In the lab, unstrained BN (F-43m) shows a volume of 5.91 Å³/atom (diffraction). With rev-vdW-DF2, we obtain for BN (space group P-6m2, No. 187) (+4.5% biaxial strain in the (0001) plane) a volume of 9.6 Å³ per atom. With RPBE, we obtain for Fe2NCl (space group P3m1, No. 156) (on the lattice of Co2NCl) a magnetic moment of 1.25 μB per atom. Experiment gives MgO (rocksalt, Fm-3m) at ambient pressure a highest zone-centre phonon of 396 cm⁻¹ (single crystal, 300 K, infrared spectroscopic ellipsometry). Calculations on h-MgO (space group P63/mmc, No. 194) (at 16 GPa) with LDA (remark: without LO-TO splitting) yield a highest zone-center phonon of 639 cm⁻¹. Calculations on VRuGe (space group Ima2, No. 46) with PBE yield a largest spin moment on one atom of 1.330 μB. Calculations on Ta5NbN6 (space group Cm, No. 8) with SCAN yield a density of states within about 0.4 eV of the Fermi level of 0.105 states/eV per atom. With LDA (VWN), we obtain for PtCd2 (space group Fm-3m) a computed band gap of 0.00 eV. In experiments on KNbO3 (Amm2), the density is 4.59 g/cm³ (298 K). With PBE, we obtain for rhombohedral perovskite KNbO3 a lattice constant a of 5.735 Å, a lattice constant c of 7.059 Å, a density of 4.460 g/cm³, a mean distance to the nearest neighbour of 2.071 Å, a shortest distance from O to its first shell of neighbours of 1.893 Å and a longest distance from O to its first shell of neighbours of 1.893 Å. With PBE, we obtain for Ge3Si8C3 (space group Cm) a lattice constant a of 15.80 Å, a lattice constant b of 3.607 Å, a lattice constant c of 8.875 Å, a density of 3.422 g/cm³, a mean distance to the nearest neighbour of 2.094 Å and a β of the conventional cell of 113.3 °.